Computed values

Compound; Space group; System; Method; Result; experimental value
LN-type ZnTiO₃; -; -; TASK; computed smallest direct gap 3.727 eV; ZnTiO3 (R-3): band gap = 3.06 eV
AlSb; P4₂/mnm; -1.5% uniaxial deformation along [110], cell otherwise fixed; HSE06 hybrid DFT; "computed smallest direct gap 1.411 eV; energy relative to the unstrained structure 1.715 meV/atom; uniaxial tensile stress (negative in compression) -1.151 GPa"; unstrained AlSb (F-43m): smallest direct gap = 2.22 eV (300 K)
Sc₂Se₃; Pnma; -; PBE0+SOC; computed smallest direct gap 1.496 eV; Sc2Se3 (Fddd): band gap = 2.13 eV
CdIn₂GeN₄; I4̄2m; lattice parameters set to ZnIn₂GeN₄ values; HISS+SOC; computed smallest direct gap 2.265 eV; -
CaBeF4; I41/a; +3.6% shear strain between [110] and [001]; HSE06 hybrid DFT; "computed smallest direct gap 10.36 eV; energy relative to the unstrained structure 1.862 meV/atom; σ_shear 1.506 GPa"; -
Rb₂Sn₂PSb; P3m1; -; HSE06 hybrid DFT; computed smallest direct gap 0.596 eV; -
LiNbO3; P4mm; -; DFT (PBEsol); computed smallest direct gap 2.619 eV; LiNbO3 (R3c): smallest direct gap = 4.3 eV (single crystal, 298 K, direct transition)
Cs₂KRbPt₂C₄; Cm; under biaxial strain of -3% in the (010) plane; SCAN0; computed smallest direct gap 2.328 eV; -
Zn₂GeSiP₄; I4̄2m; lattice parameters set to Zn₂GeSiAs₄ values; HISS+SOC; computed smallest direct gap 1.194 eV; -
Ba4PCl5; Immm; -; DFT (PBEsol); computed smallest direct gap 1.579 eV; -
Ba₂BN₂Cl; R3̄m; -; DFT (PBEsol); computed smallest direct gap 3.003 eV; -
AgNCO; P2₁/m; -; r2SCANh; computed smallest direct gap 4.301 eV; -
Ag₂TaAsO₆; P1̄; lattice parameters set to Ag₂VAsO₆ values; mBJ; computed smallest direct gap 3.028 eV; -
tetragonal YNbO₄; -; under biaxial strain of +2.4% in the (001) plane; DFT (PBEsol); computed smallest direct gap 3.907 eV; unstrained YNbO4 (C2/c): band gap = 4.1 eV (powder, absorption edge and luminescence excitation)
CsNO₃; Pmmn; under biaxial strain of -1% in the (100) plane; HSE06 hybrid DFT; computed smallest direct gap 5.222 eV; -
Cs₃PS₃; R3m; under uniaxial strain of -0.75% in the [11̄00] direction; TM; computed smallest direct gap 2.497 eV; -
HfOsIrAl; F-43m; -; MGGAC; computed smallest direct gap 0.805 eV; -
La2YAlO6; R-3; -; DFT-LDA; computed smallest direct gap 4.320 eV; -
Mg₃ZnSe₃Te; Pm; lattice parameters set to Cd₃ZnSe₃Te values; GW (G0W0@HSE06); computed smallest direct gap 3.306 eV; -
Sr2YAlAg2Se6; Cm; -; HSE06 hybrid DFT; computed smallest direct gap 1.487 eV; -
Ba₄AsSe₂F; P2/m; -; DSH; computed smallest direct gap 1.836 eV; -
RbCl₂; C2/m; -; BEEF-vdW; computed smallest direct gap 2.440 eV; -
TiNBr; R3̄m; -3% uniaxial deformation along [112̄0], cell otherwise fixed; vdW-DF-cx; computed smallest direct gap 1.051 eV; -
LiAg2SbS4; I-4; -; HSE12s; computed smallest direct gap 2.172 eV; -
ZnMoN₂; P6₃/mmc; -; WC; computed smallest direct gap 1.510 eV; -
Ba₆HfO₈; Fm3̄m; at 4 GPa; HSEsol; computed smallest direct gap 3.834 eV; -
Ba3Sr3As2PBr3; Cm; +3.6% biaxial strain in the (010) plane; N12-SX; computed smallest direct gap 2.052 eV; -
CsRbLa₂O₄; P6̄m2; +3% equibiaxial strain in (0001), other strain components zero; revM11; computed smallest direct gap 9.589 eV; -
BaSrSeSO8; P3m1; -; HSE06 hybrid DFT; computed smallest direct gap 6.212 eV; -
CsMg₄PAs₂; P4/mmm; -; evGW0@r2SCAN; computed smallest direct gap 2.187 eV; -
CuCNTe; R3m; -; HSE06 hybrid DFT; computed smallest direct gap 2.566 eV; -
Mg3ZnO4; C2/m; at 1.5 GPa; HSE06 hybrid DFT; computed smallest direct gap 5.701 eV; -